Within SevenNet-l3i5 (machine-learned potential), rutile-type cobalt(II) fluoride (biaxial ε$_∥$ = +0.8%, (001) plane) is found to have a lowest zone-center optical phonon frequency (negative if imaginary) of 64.43 1/cm. ordered Hf$_{0.25}$Ti$_{0.75}$O$_2$ [Immm] (biaxial ε$_∥$ = +0.75%, (001) plane) was studied in GLLB-SC (remark: doubtful), where its electron band mass equals 1.36 m_e. Within PBE+rVV10L, stannite-type Cu$_2$GeHgS$_4$ (remark: doubtful: it includes the strain energy of another functional's geometry) is found to have an E$_{form}$ of -0.3 eV/atom. Within MACE-MPA-0 (machine-learned potential), t-hafnium oxide (ε_[100] = -1.6%, uniaxial) is found to have a volume per atom of 11 Å³ per atom. In the lab, unstrained HfO2 (P21/c) shows a volume of 11.53 Å³/atom (diffraction). Within GGA-PBE, GeSiO4 [I-4] (-3% uniaxial strain along [100]) (remark: doubtful) is found to have a harmonic mean of the directional hole effective masses of 6.748 m_e. Within HSE, LiS$_2$Ta [P6$_3$/mmc] is found to have a computed min. direct gap of 1.258 eV. strontium aluminum tantalate [P4/mmm] (biaxially strained by +1.5% in the (110) plane, cell otherwise fixed) was studied in r²SCAN, where its strain energy E$_s$ equals 6.664 meV per atom and its average in-plane normal stress (+ tensile, − compressive) equals 6.090 GPa. Within HSE, TaVO5 [Pm] (on the lattice of TaNbO5) is found to have a computed min. direct gap of 1.788 eV. Within LDA, a sheet of VReTe4 is found to have a harmonic mean of the directional hole effective masses of 1.275 m_e. Within LDA, AlBN$_2$ [Amm2] (external pressure of 0.5 GPa) (remark: doubtful) is found to have a harmonic mean of the directional hole effective masses of 1.108 m_e. Within GGA-PBEsol, AlCu$_6$Sn [Pmm2] (under uniaxial strain of +3% in the [001] direction, other dimensions fixed) is found to have an electronic DOS in a window of about ±0.2 eV centered on the Fermi energy of 0.280 states/eV per atom, a strain energy E$_s$ of 6.291 meV per atom and a stress along the uniaxial loading direction (positive for tension) of 5.252 GPa. SrVCr2O7 [Pmmn] was studied in PBE+U, where its volume per atom equals 14 Å³ per atom. GaAl2N3 [Cm] (+2% uniaxial strain along [100]) was studied in HSE06@PBE, where its computed min. direct gap equals 4.314 eV. Measurements on GaAl2N3 (alloy, P63mc) find a band gap of 4.87 eV (film, optical transmittance and reflectance). Within GGA-PBEsol, cubic strontium hafnate [Pm$\bar{3}$m] is found to have a computed band-gap energy of 3.8 eV. Experimentally, it has a band gap of 6.1 eV (cubic perovskite). tetragonal SrTiO3 [I4/mcm] was studied in GGA-PBE, where its computed min. direct gap equals 1.930 eV. As measured, it has a band gap of 3.2 eV (single crystal, 4.2 K, spectroscopic ellipsometry). Within PET-MAD-S 1.6 (machine-learned potential), SnZrNb2S8 [P3m1] (remark: doubtful: it includes the strain energy of another functional's geometry) is found to have an E$_{form}$ of -1.1 eV/atom. Within RPBE, a 2D slab of HfSe$_4$Sn (in the HfSnS$_4$ lattice) is found to have a work function φ of 5.6 eV. β-zinc pyrovanadate [C2/m] (external pressure of 12 GPa) was studied in LDA, where its electron band mass equals 1.27 m_e. Al$_2$CoRu [P4/mmm] (biaxial ε$_∥$ = -0.8%, (001) plane) was studied in GGA-PBEsol, where its lowest zone-center optical phonon frequency (negative if imaginary) equals 186.3 1/cm. Within GGA-PBEsol, InSc2BN4 [Cm] is found to have a shortest Sc–neighbor distance in the first coordination shell of 2.015 Å and a longest Sc–X distance (X = first-shell neighbor) of 2.311 Å. HfO$_8$Sn$_3$ [C222] was studied in GGA-PBEsol (remark: doubtful), where its harmonic mean of the directional hole effective masses equals 3.058 m_e. Within GGA-PBEsol, AgAuTa$_6$ [Pm$\bar{3}$] is found to have a lattice parameter a of 5.178 Å, a ρ of 16.63 g/cm³ and an average nearest-neighbor distance ⟨d$_{NN}$⟩ of 2.658 Å. Within LDA, B2 AlRu (ε_[111] = -2%, uniaxial) is found to have an electronic DOS in a window of about ±0.2 eV centered on the Fermi energy of 0.740 states/eV per atom, an average v$_F$ of 5.865 10⁵ m/s, a strain energy E$_s$ of 5.826 meV per atom and a stress along the uniaxial loading direction (positive for tension) of -7.641 GPa. Within GGA-PBE, Ge$_2$Ir$_3$Ni$_5$Si$_6$ [Pm] (biaxial ε$_∥$ = +2%, (001) plane) is found to have a lattice parameter a of 5.396 Å, a unit-cell parameter b of 3.551 Å, a c-axis lattice parameter of 11.56 Å, a ρ of 8.872 g/cm³, an average nearest-neighbor distance ⟨d$_{NN}$⟩ of 2.355 Å and a shortest Ni–neighbor distance in the first coordination shell of 2.287 Å.